compound	symmetry	case	method	remark	result	expt.
Ca4Ag2InGa	R-3m	Hg substituting for Ga, 1 in 4	r²SCAN	-	energy of substitution -0.28 eV	-
Cd<sub>5</sub>S<sub>3</sub>Se<sub>2</sub>	Imm2	-	GGA-PBEsol	-	heat of formation -0.61 eV per atom	-
W2Sn2S7Se	Cm	neutral Se-on-Sn antisite (next to 5 S and 1 Se), 36-atom cell, from the pure elements	r2SCAN+SOC	doubtful: it includes the strain energy of another functional's geometry	ΔE<sub>f</sub> 1.87 eV	-
Zr<sub>2</sub>Nb	P4/nmm	-	r²SCAN	-	theoretical energy gap 0.00 eV	-
Sc<sub>2</sub>CoSiGe (001)	C2/m	8.3 Å slab	r²SCAN	-	work function φ 3.48 eV	-
In4GaN5	R3m	neutral F interstitial, 30-atom cell	HSE12	-	theoretical largest energy gap near the Fermi level 1.208 eV; theoretical HOMO-LUMO gap 1.208 eV; total spin moment per cell 1 Bohr magnetons; maximum local spin moment 0.737 Bohr magnetons	Ga0.2In0.8N (alloy, P63mc): band gap 0.98 eV (film, 10 K, photoluminescence)
Pb<sub>4</sub>SnS<sub>4</sub>Se	C2	-	r²SCAN	-	unit cell dimension a 7.336 Å; unit cell dimension b 21.17 Å; lattice constant c 4.233 Å	-
sodium hydrogen difluoride (001)	Pnnm	5.2 Å slab	r²SCAN	-	specific surface energy 0.39 J/m2	-
Cs<sub>2</sub>PbCl<sub>2</sub>Br<sub>2</sub>	I4/mmm	-	MS-PBEl	doubtful: it includes the strain energy of another functional's geometry	heat of formation -1.59 eV per atom	-
Ag4Al3	Immm	-	GGA-PBEsol	-	volume per atom 16.1 Å3/atom	-
PtCu<sub>4</sub>	-	(001)-oriented film, around 7 Å in thickness	GGA-PBEsol	-	work function φ 4.91 eV	-
rutile vanadium dioxide	-	-	GGA-PBEsol	-	magnetic moment 0.33 μB per atom	-
MgZnGe<sub>3</sub>O<sub>8</sub>	Cm	-	GGA-PBEsol	-	heat of formation -1.87 eV per atom	-
Sr<sub>3</sub>PbTe<sub>4</sub> (110)	P4/mmm	9.8 Å slab	HSE	-	theoretical minimum direct band gap 1.916 eV	-
MgLaPt2Al2	P-3m1	(11-20) surface, 8.8 Å film	MGGAC	-	work function φ 4.04 eV	-
Ca3N2	P-3m1	-	GGA-PBEsol	-	heat of formation -0.80 eV per atom	Ca3N2 (Ia-3): formation enthalpy -431 kJ/mol (single crystal, 298 K)